Calculated properties

## tetragonal Al1 Nb1 Ti1 W1 in P4mm, No. 99
GGA-PBEsol results
frequency of the lowest Γ-point optical mode (negative values denote imaginary frequencies): 154.7 cm-1
ρph(300 K) in the ab plane: 37.14 μΩ-cm
phonon-induced electrical resistivity in the c direction at room temperature: 55.39 μΩ-cm
electron-phonon coupling parameter: 0.492
mean free path le of conduction electrons at room temperature: 6.119 nm

## hexagonal As1 Bi1 Sc2 in P63/mmc, No. 194, 1.5 GPa
r²SCAN results
remark: without LO-TO splitting
ω_max(Γ): 262 cm-1

## tetragonal Cd1 In2 N4 Si1 in I-42m, No. 121, 15 GPa
GGA-PBEsol results
remark: without LO-TO splitting
ω_max(Γ): 856 cm-1

## tetragonal Ge3 Y4 Zn1 in P4/mmm, No. 123
LDA (VWN) results
DOS within ~0.2 eV of EF: 0.778 states/eV per atom

## orthorhombic O1 Pd1 Rb2 Se1 in Imm2, No. 44
GGA-PBEsol results
frequency of the lowest Γ-point optical mode (negative values denote imaginary frequencies): 49.78 cm-1

## rhombohedral Ga1 S1 Sb1 Se2 in R3m, No. 160
HSE06+D3 results
calculated VBM–CBM gap: 1.24 eV

## cubic zinc peroxide, (110)-plane biaxial strain: +1%
r²SCAN results
ρ: 5.528 g/cm3
mean NN distance: 1.688 Å
minimum distance from O to its nearest neighbors: 1.484 Å
longest O–neighbour distance in the first coordination sphere: 1.484 Å
out-of-plane strain normal to (110): -0.859 %
measured: unstrained ZnO2 (Pa-3): density 5.5 g/cm³

## monoclinic Ag2 Br4 In1 Na1 in P2/m, No. 10
HSE results
ρ: 4.934 g/cm3
mean NN distance: 2.967 Å
a-axis length: 7.447 Å
unit-cell parameter b: 4.268 Å
cell parameter along the c axis: 7.581 Å
conventional unit cell angle β: 109.9 deg

## As3PTe6 in Cm
r²SCAN+D3(BJ) results
maximum phonon frequency at Γ (simulation cell): 289.9 cm-1
E_mix (ref. As2Te3 and P2Te3, both C2/m): 5.202 meV per atom

## cubic CdO (cadmium oxide) in F-43m, No. 216, 9 GPa
GGA-PBEsol results
volume per atom: 15.2 Å³ per atom
measured: CdO (Fm-3m) at ambient pressure: volume 12.95 Å³/atom (diffraction)

## hexagonal Se2 Sn1 Zn1 in P63mc, No. 186
LDA results
volume per atom: 24.8 Å³ per atom

## trigonal Ge1 In1 S3 in P-31m, No. 162
r²SCAN+rVV10 results
CBM effective mass: 0.23 mₑ